LDA run on 6R-lead diiodide, 2D sheet, N = 4 layers finished: calculated band gap = 2.12 eV; vs observed: PbI2 (P63mc): optical gap = 2.58 eV (nanostructure, 3 layers, 3 nm, 4 K, exciton photoluminescence peak wavelength)
rev-vdW-DF2 run on tantalum(IV) carbide in F4̄3m, #216, (110) surface, 6.8 Å thick layer finished: calculated band gap = 0.20 eV
HSE06@PBE run on CdZn₂SSe₂ in Cm, #8, (010) surface, 6.1 Å thick layer finished: calculated band gap = 2.74 eV
HSE06@PBE run on ordered WSe₀.₂₅S₁.₇₅ in R3m, #160 finished: calculated band gap = 1.38 eV
PBEsol run on WCuAl₄ in Cmme, #67 finished: calculated band gap = 0.00 eV
r2SCAN run on ThPb in R3̄m, #166, (112̄0) surface, 3.5 Å thick layer finished: calculated band gap = 0.00 eV
r2SCAN run on LiCuS in P63/mmc, (11-20) surface, 7.8 Å film finished: calculated band gap = 2.56 eV; vs observed: LiCuS (phase not stated): optical gap = 2.5 eV (assuming forbidden direct transition, sputtered film, optical transmission and reflection)
PBE run on tetraindium triselenide in Pnnm, #58, (110) surface, 9.3 Å thick layer finished: calculated band gap = 0.21 eV; vs observed: bulk In4Se3 (Pnnm): band gap = 0.65 eV
PBE+D3(BJ) run on InGa2Sb3 in Imm2, (010) surface, 20.2 Å film finished: calculated band gap = 0.25 eV
TPSS run on wurtzite AlN in P63mc, (10-10) surface, 10.8 Å film finished: calculated band gap = 2.81 eV; vs observed: bulk AlN (wurtzite, P63mc): band gap = 6.2 eV (298 K)
HSE06@PBE run on GaAlSe₃ in Cc, #9, (010) surface, 6.8 Å thick layer finished: calculated band gap = 2.30 eV
HSE06 run on cubic lead difluoride finished: calculated band gap = 5.79 eV; vs observed: band gap = 5.0 eV (CaF2 type, approximate)
LAK run on silver antimony diselenide in P4/mmm, #123 finished: calculated band gap = 0.00 eV; vs observed: AgSbSe2 (Fm-3m): band gap = 0.58 eV (298 K)
HSE06 run on Bi6Te6SeS2, sheet finished: calculated band gap = 1.51 eV
PBEsol0 run on ordered GeTe₀.₂₅Se₀.₇₅ in R3m, #160 finished: calculated band gap = 1.36 eV
revPBE run on RbO in Immm, #71 finished: calculated band gap = 2.16 eV
r2SCAN run on caesium iodide, (110)-oriented film, ~10 Å thick, outermost Cs replaced by K finished: calculated band gap = 3.56 eV
PBE0@PBE run on ordered Ba₀.₅Ca₀.₅F₂ in R3̄m, #166 finished: calculated band gap = 9.39 eV
HSE06@PBE run on WSSe in Pm, #6 finished: calculated band gap = 1.39 eV; vs observed: WSSe (P3m1): optical gap = 1.9 eV (film, 1 layer, 0 K, photoluminescence)
LDA run on VTaO₄ in Cmmm, #65, (100) surface, 9.9 Å thick layer finished: calculated band gap = 0.00 eV
LDA run on SrLi₄CTe in R3m, #160 finished: calculated band gap = 0.00 eV
PBEsol run on Al₂Cu, (100)-oriented film, ~9 Å thick, outermost Al replaced by Ir finished: calculated band gap = 0.00 eV
RPBE run on TiVO₄ in Cmmm, #65, (010) surface, 13.0 Å thick layer finished: calculated band gap = 0.00 eV
HSE06 run on Si3GeN4O2 in P1 finished: calculated band gap = 5.88 eV
HSE06@PBE run on AgReO4 in I41/a, (001) surface, 5.7 Å film finished: calculated band gap = 3.73 eV
HSE06@PBE run on wurtzite aluminium arsenide finished: calculated band gap = 2.38 eV; vs observed: AlAs (F-43m): band gap = 2.16 eV
PBEsol+U run on GdCo₃Ni₂ in Cmmm, #65 (remark: not the ground state) finished: calculated band gap = 0.00 eV
PBE+D3 run on ordered Sn₀.₅Ge₀.₂₅Si₀.₂₅ in R3m, #160 finished: calculated band gap = 0.00 eV
HSE06 run on ordered Sn₀.₅Ge₀.₅C, 2D sheet finished: calculated band gap = 2.58 eV
HSE06 run on AlNbN₂Br₂ in Pm, #6, 2D sheet, 1 monolayer finished: calculated band gap = 2.09 eV
PBE0 run on Cs₂YAsSe in P6̄m2, #187 finished: calculated band gap = 0.99 eV
WC run on tellurium, (101̄1)-oriented film, ca. 15 Å thick finished: calculated band gap = 0.00 eV